r²SCAN gives Ba$_2$MnFeO$_5$ (#28) a degree of spin polarisation of a current flowing in the best direction of 0.0 %, a maximal altermagnetic spin-splitting energy of 0.00 eV, an average altermagnetic spin splitting of 0.000 eV and an energy of the lowest non-altermagnetic order relative to the lowest altermagnetic order of -5.9 meV per magnetic atom.
r2SCAN with independent particles and HSE06's gap, where absorption reaches 1 per μm gives Li$_2$SrMg(PO$_4$)$_2$ (#147) (gap: HSE06, wavelength: 589, thickness: 500) (remark: 0.71 eV above the gap) an optical absorption edge taken at α = 1 μm⁻¹ of 8.55 eV.
HSE06 gives CoTc$_2$O$_8$ (#15) a calculated bandgap energy of 3.0 eV.
r2SCAN+rVV10 predicts that La$_2$MoO$_6$ (#68) has a calculated bandgap energy of 3.0 eV. Measurements on La2MoO6 (I-42m) find a band gap of 3.65 eV (powder, absorption edge from reflection spectrum).
r2SCAN+D4 gives Zn$_2$GaSbN$_4$ (#7) a volume per atom of 12 Å^3/atom.
HSE06 predicts that AuSBr (P21/c) has a calculated minimum direct energy gap of 1.64 eV.
HSE06 gives AgBiS$_2$ (silver bismuth disulfide) (#227) a volume per atom of 22 Å^3/atom. Experimentally, AgBiS2 (P-3m1) has a volume of 22.79 Å³/atom (diffraction).
GGA-PBEsol predicts that HgZnGeS$_4$ (#82) has a calculated bandgap energy of 1.7 eV.
r2SCAN+U+rVV10 predicts that FeZrCl$_6$ (#163) has a calculated bandgap energy of 2.7 eV.
r²SCAN gives TiCrSn (#107) a net magnetization of 0.6 μB/atom.
HSE06 gives LiAg$_2$NbSe$_4$ (#111) a calculated minimum direct energy gap of 2.11 eV.
r²SCAN predicts that LaEuSi$_4$ (#119) has a bulk modulus K of 73 GPa.
r²SCAN predicts that K2BiCl6 (P21/c) (no spin) has a ΔE$_f$ of -1.5 eV per atom.
r2SCAN linear response, mean field gives MnThN$_2$ (#152) a mean-field Néel temperature T_N from linear-response theory of 1195 K.
r2SCANh gives GaAl$_3$P$_4$ (#4) a calculated minimum direct energy gap of 2.58 eV, a density of 2.79 g/cm^3 and a decomposition energy ΔE$_d$ (compound minus competing phases) of 9 meV/atom.
r²SCAN predicts that Sr$_2$GaMoO$_6$ (#148) has a maximum atomic magnetic moment μ$_{max}$ of 0.54 μ_B, a μ$_{0M}$ of 0.10 T, a Fermi-level spin polarization magnitude of 100 % and a ferromagnetic stabilization energy relative to the lowest competing magnetic order of 15 meV per magnetic atom.
r²SCAN gives Mn$_3$C (trimanganese carbide) (#62) a ΔE$_f$ of 0.0 eV per atom. When Mn3C (Pnma) is measured, the formation enthalpy is -3.6 kcal/mol (298 K).
r²SCAN gives BaLuCuTe$_2$S (#63) a volume per atom of 27 Å^3/atom.
r²SCAN predicts that Rb$_2$CrSiTe$_4$ (#23) has a net magnetization of 0.0 μB/atom.
GGA-PBE gives NbFeAs (Pnma) a volume per atom of 14 Å^3/atom.
r²SCAN predicts that CsCo4GaSe6 (F222) has a ΔE$_f$ of -0.5 eV per atom.
r2SCAN+U gives MoBAs$_2$O$_9$ (#103) (remark: the magnetic order is undecided) a maximum atomic magnetic moment μ$_{max}$ of 0.43 μ_B, a μ$_{0M}$ of 0.00 T and a ferromagnetic stabilization energy relative to the lowest competing magnetic order of 0.0 meV per magnetic atom.
r²SCAN gives HfSnS$_3$ (#62) a net magnetization of 0.0 μB/atom.
GGA-PBE gives SrBiO$_2$Br (#11) a volume per atom of 24 Å^3/atom. In experiments on SrBiO2Br (Cmcm), the volume is 20.88 Å³/atom (diffraction).
r2SCAN+rVV10 predicts that CuSi$_2$O$_5$ (#36) (remark: the magnetic order is undecided) has a ferromagnetic stabilization energy relative to the lowest competing magnetic order of 0.0 meV per magnetic atom.
r2SCAN fit to orders, mean field gives La$_2$Co$_3$O$_2$Se$_4$ (#115) (transition: Néel) a T_N^MF (total-energy mapping) of 414 K.
r2SCAN+rVV10 gives BaHgSe2 (Pa-3) a ΔE$_f$ of -1.3 eV per atom.
HSE06 gives rock-salt magnesium selenide a calculated minimum direct energy gap of 3.52 eV. Experimentally, MgSe (zincblende, F-43m) has a band gap of 4.0 eV.
r²SCAN predicts that Rb$_2$NaVO$_4$ (#11) has a ΔE$_f$ of -2.4 eV per atom.
r²SCAN predicts that Sr$_2$NiTeO$_6$ (#2) has a density of 6.15 g/cm^3, a decomposition energy ΔE$_d$ (compound minus competing phases) of -35 meV/atom and an E$_{coh}$ of 4.89 eV per atom. When Sr2NiTeO6 (monoclinic distorted perovskite, C2/m) is measured, the density is 6.15 g/cm³ (X-ray density, X-ray diffraction).
r²SCAN gives Cd$_3$ZnS$_4$ (#115) a ΔE$_f$ of -0.8 eV per atom.
r²SCAN predicts that BaMgZnAs$_2$ (#119) has a volume per atom of 24 Å^3/atom.